Computed values

DFT (r2SCAN) gives GeZn4O5 [R3m] a mean atomic volume of 12.6 Å3/atom.
PW91 predicts that Pb2ZrHfO6 [I4mm] has an average electron effective mass of 0.33 m_0.
DFT (r2SCAN) predicts that Ge8S3Se2Te3 [C2/m] (at 6 GPa) has a largest Te–ligand distance in the first coordination shell of 2.877 angstrom and a volumetric change of -11.72 %.
DFT (PBEsol) predicts that 4H-SiC [P63mc] (+1% biaxial strain in the (10-10) plane) has a mean atomic volume of 10.5 Å3/atom. In experiments on unstrained SiC (R3m), the volume is 10.36 Å³/atom (diffraction).
MACE-MPA-0 (machine-learned potential) gives orthorhombic FeCo2Ni [Cmmm, no. 65] a G_H of 68.15 GPa, a Hill-averaged Young's modulus of 180.4 GPa, a ν_VRH of 0.323, a longitudinal wave speed c_L in a polycrystal of 5.505 km/s, a S-wave velocity of the polycrystalline material of 2.812 km/s and a Debye temperature Θ_D from the average sound velocity of 419.3 K.
MACE-MPA-0 (machine-learned potential) predicts that orthorhombic PbZnAsI [Pmm2, no. 25] has a formation enthalpy of -0.23 eV per atom.
LAK gives cubic CdO [F-43m, no. 216] (+0.75% biaxial strain in the (001) plane) a mean atomic volume of 17.2 Å3/atom. Measurements on unstrained CdO (Fm-3m) find a volume of 12.95 Å³/atom (diffraction).
HSE06@PBE gives defect chalcopyrite CdGa2Se4 (-3% biaxial strain in the (001) plane, other dimensions held) a calculated E_g of 2.35 eV. When unstrained CdGa2Se4 (I-4) is measured, the band gap is 2.43 eV (single crystal, photoelectric measurements).